Computed values

- FeGa2Te4 (space group P-42m), at 3 gigapascals: DFT-PBE (remark: doubtful) near-Fermi-level density of states (DOS, window half-width ≈ 0.4 eV) 0.371 states/eV per atom
- Au2CuSn3 (space group Cm), under biaxial strain of -3% in the (010) plane, other dimensions fixed: DFT (LDA) (remark: doubtful) near-Fermi-level density of states (DOS, window half-width ≈ 0.4 eV) 0.349 states/eV per atom
- orthorhombic molybdenum hemicarbide, -0.5% biaxial strain parallel to (001): DFT (LDA) near-Fermi-level density of states (DOS, window half-width ≈ 0.4 eV) 0.544 states/eV per atom, ΔE vs. the undeformed cell 1.084 meV/atom, mean in-plane stress σ_∥ (positive = tensile) -3.037 GPa
- HfSn3Se8 (space group I-42m), +0.75% biaxial strain in the (001) plane: DFT-PBEsol near-Fermi-level density of states (DOS, window half-width ≈ 0.4 eV) 0.300 states/eV per atom, ΔE vs. the undeformed cell 1.079 meV/atom, mean in-plane stress σ_∥ (positive = tensile) 0.905 GPa
- NiPtCd2Al8 (space group P2/m), -0.75% biaxial strain parallel to (001): DFT-PBE near-Fermi-level density of states (DOS, window half-width ≈ 0.4 eV) 0.304 states/eV per atom
- Nb3MoCo8 (space group P-4m2), at 12 gigapascals: DFT-PBE near-Fermi-level density of states (DOS, window half-width ≈ 0.4 eV) 1.561 states/eV per atom
- tungsten(VI) sulfide (space group P6/mmm), at 2 gigapascals: DFT-r2SCAN near-Fermi-level density of states (DOS, window half-width ≈ 0.4 eV) 0.465 states/eV per atom
- GeGaSb3Te7 (space group P3m1): rev-vdW-DF2 near-Fermi-level density of states (DOS, window half-width ≈ 0.4 eV) 0.284 states/eV per atom
- L10 PtFe: WC (remark: not the ground state; doubtful: the run may have ended in a false, metastable or unconverged electronic or spin state) near-Fermi-level density of states (DOS, window half-width ≈ 0.4 eV) 1.158 states/eV per atom, max. atomic spin moment m_s 2.854 Bohr magnetons [experimental value: ordered moment = 2.8 μB (for Fe, by neutron diffraction, on a bulk sample)]
- CaMg (space group Pm-3m): r2SCAN+rVV10 near-Fermi-level density of states (DOS, window half-width ≈ 0.4 eV) 0.771 states/eV per atom
- CdCoO2 (space group P-4m2), ε = +1% along [110], all other strain components zero: DFT-PBEsol (remark: doubtful) near-Fermi-level density of states (DOS, window half-width ≈ 0.4 eV) 0.500 states/eV per atom
- Sn2GeSi (space group Cm), ε = +1.6% along [100], all other strain components zero: DFT-PBE near-Fermi-level density of states (DOS, window half-width ≈ 0.4 eV) 0.077 states/eV per atom, ΔE vs. the undeformed cell 1.959 meV/atom, longitudinal stress in uniaxial tension (+) or compression (−) 1.502 GPa
- ZrMoSi4 (space group P2): optB88-vdW near-Fermi-level density of states (DOS, window half-width ≈ 0.4 eV) 0.287 states/eV per atom
- Mg10GeBi (space group C2): vdW-DF-C09 (remark: doubtful: the k-mesh, or the interpolation on it, may be too coarse) near-Fermi-level density of states (DOS, window half-width ≈ 0.4 eV) 0.431 states/eV per atom
- Hf3NbO8 (space group Amm2): WC (remark: doubtful) near-Fermi-level density of states (DOS, window half-width ≈ 0.4 eV) 0.304 states/eV per atom
- palladium disulfide (space group Pa-3), lattice fixed to that of PdSe2: DFT-PBE near-Fermi-level density of states (DOS, window half-width ≈ 0.4 eV) 0.629 states/eV per atom